As measured, bulk InSe (rhombohedral, R3m) has a smallest direct gap of 1.35 eV. With PBE+D3(BJ), we obtain for a sheet of γ-InSe (R3m) (1 layer) a theoretical minimum direct energy gap of 1.696 eV.

With HSE06@PBE, we obtain for the (11-20) surface plane of rosiaite (PbSb2O6) (film 8.1 angstroms in thickness) a theoretical minimum direct energy gap of 3.499 eV.

With rSCAN, we obtain for a two-dimensional (2D) nanosheet of ZrSeTe (R3m) (1 layer thick) a theoretical minimum direct energy gap of 0.922 eV.

With HSE06@PBE, we obtain for GaBP2 (11-20) (R3m) (film 7.0 angstroms in thickness) a theoretical minimum direct energy gap of 1.831 eV.

Experiment gives Ga0.25Al0.75N (alloy, wurtzite, P63mc) a band gap of 5.25 eV (film, 300 K, deep-UV photoluminescence). With PBEsol, we obtain for ordered Ga0.25Al0.75N (010) (Cm) (film 4.7 angstroms in thickness) a theoretical minimum direct energy gap of 1.830 eV.

With PBE0@PBE, we obtain for the (11-20) surface of BaMg2P2 (P-3m1) (8.8 Å film) a theoretical minimum direct energy gap of 2.851 eV.

With PBEsol, we obtain for GeSi5 (100) (Imm2) (slab thickness 3.9 Å, H-passivated) a theoretical minimum direct energy gap of 1.992 eV.

Calculations on a two-dimensional (2D) nanosheet of Sb2Te3 (R-3m) (2L) with LDA yield a theoretical minimum direct energy gap of 0.374 eV.